AlGaSnI6 (R3) by rVV10 -> bulk modulus 13 GPa
Zn$_3$CdSe$_4$ (R3m), +2.4% biaxial strain in (11$\bar{2}$0), no Poisson relaxation by DFT-PBEsol -> lowest optical phonon at the zone centre (negative if imaginary) 35.77 cm⁻¹
In$_2$HgCu$_2$SeS$_4$ (Cm) by hybrid DFT (HSE06) -> formation energy -0.5 eV/atom
rock-salt TaC (Fm-3m) by DFT (r2SCAN) (remark: doubtful) -> resistivity at 300 K 20 μΩ cm [experimental value: resistivity = 30 μΩ cm (NaCl type)]
TaSi$_3$C$_4$ (R3m) by OFR2 -> density of states within about 0.2 eV of the Fermi level 0.323 states/eV per atom
In4Ni4Bi3Sb (P-43m) by LAK (remark: doubtful: it includes the strain energy of another functional's geometry) -> energy of mixing from InNiSb and InNiBi in the F-43m structure 0.676 meV/atom
Au$_6$Sb$_3$TeSe$_2$ (Cm) by DFT (r2SCAN) -> formation energy 0.0 eV/atom
NOBrF$_4$ (I4cm), at 3 GPa by HSE06+D3 -> lattice constant a 6.063 Å, density 3.249 g/cm³, mean distance to the nearest neighbour 1.651 Å, mean distance from the Br site to its 4 nearest neighbours 1.888 Å
Ag$_2$Cu$_3$Ni (P$\bar{3}$m1), under uniaxial strain of -1% in the [0001] direction by DFT-PBEsol -> computed band gap 0.0 eV
Ta4NbW (Amm2) by WC (remark: doubtful: it includes the strain energy of another functional's geometry) -> energy of mixing from Nb5W and Ta5W in the Cmmm structure -3.273 meV/atom
TlKS$_2$ (P$\bar{6}$m2) by DFT-PBEsol -> formation energy -0.6 eV/atom
Al$_6$GaBN$_8$ (F$\bar{4}$3m), at 4.5 GPa by DFT (r2SCAN) -> lowest optical phonon at the zone centre (negative if imaginary) 201.6 cm⁻¹, mean lattice thermal conductivity at 300 K 41.21 W/(m K), mean lattice thermal conductivity at 300 K with a single isotope of each element 42.28 W/(m K)
Si$_3$CO$_8$ (P1) by N12 -> electron effective mass 0.65 m_e
Mg3BN3 (P4/mmm), at 16 GPa by DFT (r2SCAN) (remark: without LO-TO splitting) -> highest zone-center phonon 1860 cm-1
lanthanum lutetium oxide (P$\bar{6}$m2) by r2SCAN+D3(BJ) -> static dielectric constant 13 [experimental value: LaLuO3 (perovskite, Pnma): static permittivity = 22 (single crystal)]
Sn$_2$Au (Pnnm), +4.5% biaxial strain in (010), no Poisson relaxation by DFT (r2SCAN) -> density of states within about 0.2 eV of the Fermi level 0.482 states/eV per atom, energy relative to the unstrained cell 36.55 meV/atom, mean in-plane stress, positive in tension 4.309 GPa
LuLa$_3$S$_4$ (Cmmm) by DFT (r2SCAN) -> computed band gap 0.0 eV
SrCaO2 (I41/amd) by DFT-PBEsol -> mean electronic relative permittivity 3.869, long-wavelength refractive index (mean over directions) 1.967, birefringence (extraordinary less ordinary index) 0.001
MnPtS$_4$ (P2/m) by rVV10 (remark: not the ground state) -> bulk modulus 43 GPa
AlY$_2$LaC (P4/mmm) by DFT (r2SCAN) -> density 4.698 g/cm³, mean distance to the nearest neighbour 2.694 Å, mean distance from Y to its 2 nearest neighbours 2.466 Å, mean distance from La to its 2 nearest neighbours 2.584 Å
Al$_3$Sc$_5$N$_8$ (P4mm) by DFT-PBEsol -> volume 10 Å³/atom
cesium peroxide (Cmce), under uniaxial strain of +1.5% in the [010] direction by DFT-PBEsol -> volume 25 Å³/atom [experimental value: unstrained CsO (Immm): volume = 26.11 Å³/atom (diffraction)]
AcOH (R$\bar{3}$m) by DFT (r2SCAN) -> volume 18 Å³/atom
Cs$_3$FrBr$_4$ (Cmmm) by DFT-PBEsol -> computed smallest direct gap 4.181 eV